Computed values

When SbAl₂PAs₂ in No. 8 is calculated with PBE, the formation energy is -0.2 eV per atom.
When Cu₂GeP₂Cl₂ in No. 42 is calculated with WC (remark: doubtful: it includes the strain energy of another functional's geometry), the formation energy is -0.1 eV per atom.
When TaInSe₄ in No. 187 is calculated with LDA (remark: doubtful: it includes the strain energy of another functional's geometry), the formation energy is -0.4 eV per atom.
When Nb3VC2N2 in Cm is calculated with LAK (remark: doubtful: it includes the strain energy of another functional's geometry), the formation energy is -0.7 eV per atom.
When chalcopyrite ZnGeAs₂ is calculated with SevenNet-l3i5 (machine-learned potential), the formation energy is -0.2 eV per atom. Experiment gives it a formation enthalpy of -73.2 kJ/mol.
When AlNi₉La₂ in No. 65 is calculated with PBE, the formation energy is -0.4 eV per atom. Measurements on LaNi4.5Al0.5 (alloy, P6/mmm) find a formation enthalpy of -191.8 kJ/mol (298.15 K, solution calorimetry in HCl).
We ran PBEsol on LaBa₃Si₈ in No. 65 and found that its formation energy is -0.4 eV per atom.
When ZrSSe in No. 164 is calculated with SCAN (remark: doubtful: it includes the strain energy of another functional's geometry), the formation energy is -1.7 eV per atom.
We ran LDA on ScB₃N₄ in No. 44 (remark: doubtful: it includes the strain energy of another functional's geometry) and found that its formation energy is -0.7 eV per atom.
When GaCuF₄ in No. 65 is calculated with PBEsol, the formation energy is -2.0 eV per atom.
We ran SevenNet-0 (machine-learned potential) on ZrAl₂PbO₆ in No. 123 and found that its formation energy is -2.5 eV per atom.
We ran MS2 on PbNaI₃ in No. 221 and found that its formation energy is -0.8 eV per atom.
We ran PBE on Pb₈S₃Se₅ in No. 10 (remark: doubtful: it includes the strain energy of another functional's geometry) and found that its formation energy is -0.5 eV per atom.
We ran PBEsol on HfSc₂BaO₆ in No. 121 and found that its formation energy is -3.3 eV per atom.
When GaInO₃ in No. 221 is calculated with SevenNet-l3i5 (machine-learned potential), the formation energy is -1.1 eV per atom.
When zincblende WN is calculated with PBE, the formation energy is 0.0 eV per atom. As measured, WN (δ, WC-type, P-6m2) has a formation enthalpy of -24.5 kJ/mol (298 K).
When FeBe₃RbF₉ in No. 1 is calculated with PBE+U, the formation energy is -3.3 eV per atom.
When Ge₂Sb₂Te₅ in No. 8 is calculated with rev-vdW-DF2, the formation energy is -0.1 eV per atom. In experiments on Ge2Sb2Te5 (layered tetradymite-like, P-3m1), the formation enthalpy is -96.16 kJ/mol (298 K, silver-saturated, extrapolated from 455-505 K, EMF of galvanic cells).
We ran r²SCAN+rVV10 on WMoSe2Te2 in P21/m (remark: doubtful: it includes the strain energy of another functional's geometry) and found that its formation energy is -0.4 eV per atom.
When Sn₂Pd₃Ni₃ in No. 25 is calculated with LDA (remark: doubtful: it includes the strain energy of another functional's geometry), the formation energy is -0.3 eV per atom.
We ran PET-MAD-S 1.6 (machine-learned potential) on TiNbC₂ in No. 123 and found that its formation energy is -0.9 eV per atom.
When GaIn₃Te₂Se₂ in No. 156 is calculated with rev-vdW-DF2, the formation energy is -0.4 eV per atom.
We ran WC on Ti₃Si₃N₈ in No. 6 and found that its formation energy is -1.5 eV per atom.
We ran r²SCAN on BiZnCa₄ in No. 99 and found that its formation energy is -0.5 eV per atom.